First-principles data

α′-NaO5V2, P = 3 GPa by PBEsol => largest spin moment on one atom 0.527 μB
monoclinic FeGe2LiO6 in #15 by r²SCAN => largest spin moment on one atom 4.160 μB; vs measured: FeGe2LiO6 (P21/c): ordered moment = 4.48 μB (for Fe, at 1.5 K, by neutron diffraction)
SrMnOS in R3m, at 4 GPa by PBEsol => largest spin moment on one atom 4.745 μB
trigonal F18Ti2Tl6V in #164 by PBE+U => largest spin moment on one atom 0.990 μB
Ti2YScO6 in P3m1 by PBE (remark: doubtful) => largest spin moment on one atom 0.911 μB
tetragonal Ba2Ge2O8V in #100 by r²SCAN => largest spin moment on one atom 1.020 μB
orthorhombic ReSe8TaW2 in #25 by r2SCAN+rVV10 (remark: doubtful) => largest spin moment on one atom 0.464 μB
tetragonal Cs2F5MnRb in #127 by r²SCAN => largest spin moment on one atom 4.520 μB
orthorhombic Ag4AuMnO5 in #63 by PBE+U => largest spin moment on one atom 3.850 μB
K3CuFeO4 in Cmcm by r²SCAN => largest spin moment on one atom 2.740 μB
cubic NdO6PbTaZn in #216, P = 20 GPa by PBE => largest spin moment on one atom 2.971 μB
monoclinic Cr3MnO8Sr2 in #4 by PBE+U => largest spin moment on one atom 4.540 μB
orthorhombic CoF4Mn in #65, +0.8% uniaxial deformation along [100] by LDA+U => largest spin moment on one atom 4.537 μB
Mn2PSbS6, sheet, on the lattice of Mn2PAsS6 by PBE => largest spin moment on one atom 2.050 μB
rhombohedral Na2NiO6 in #148 by PBE (remark: doubtful) => largest spin moment on one atom 0.582 μB
vanadium diselenide, isolated sheet, biaxial in-plane strain ε = -1% by HSE06 => largest spin moment on one atom 1.289 μB
tetragonal As2CoK2O7 in #113 by r²SCAN => largest spin moment on one atom 2.670 μB
monoclinic lithium iron(III) pyrophosphate in #4, -3% uniaxial deformation along [001] by PBEsol (remark: not the ground state) => largest spin moment on one atom 3.988 μB; vs measured: unstrained LiFeP2O7 (P21): ordered moment = 4.6 μB (for Fe, at 1.5 K)
hexagonal Br6CeLa in #174, +3% uniaxial deformation along [0001] by PBE+D3 => largest spin moment on one atom 0.958 μB
MnP-type iron arsenide in #62 by PBE => largest spin moment on one atom 1.148 μB; vs measured: ordered moment = 0.5 μB (MnP type, for Fe, double helix magnetic order)
KNaFeF4 in I4mm, -1% uniaxial strain along [001] by PBEsol => largest spin moment on one atom 3.226 μB, energy relative to the unstrained cell 0.345 meV/atom, uniaxial stress, positive in tension -0.778 GPa
orthorhombic CrSiZr in #62 by PBE => largest spin moment on one atom 0.000 μB
cubic manganese hexafluorozirconate by MS2 => largest spin moment on one atom 4.506 μB
huebnerite manganese tungstate by r²SCAN => largest spin moment on one atom 4.510 μB; vs measured: ordered moment = 4.6 μB (for Mn, at a low temperature, by neutron powder diffraction, on a polycrystal)
LiScVO4 in Imma by PBE+U => largest spin moment on one atom 0.980 μB
tetragonal F12KMn2Rb3 in #115 by r²SCAN => largest spin moment on one atom 2.820 μB
rhombohedral Ba3CaMn4O12 in #155 by r²SCAN => largest spin moment on one atom 3.000 μB
Li2IrO3 in C2/m, +2% uniaxial strain along [001] by HSE06@PBE => largest spin moment on one atom 0.557 μB; vs measured: Li2IrO3 (Fddd): ordered moment = 0.47 μB (for Ir, for a moment that rotates on an ellipse, at 5.6 K, by neutron diffraction, on a powder)
Li5NiOF5 in P4/mmm by r²SCAN => largest spin moment on one atom 1.630 μB
HfVTi2O8 in Cmmm, -1.6% uniaxial strain along [100] by PBEsol => largest spin moment on one atom 0.865 μB, energy relative to the unstrained cell 3.683 meV/atom, uniaxial stress, positive in tension -6.628 GPa
hexagonal SiV3Zr10 in #194 by PBE => largest spin moment on one atom 0.000 μB
ilmenite-type MnSnO3 in R-3, at 12 GPa by PBEsol => largest spin moment on one atom 4.264 μB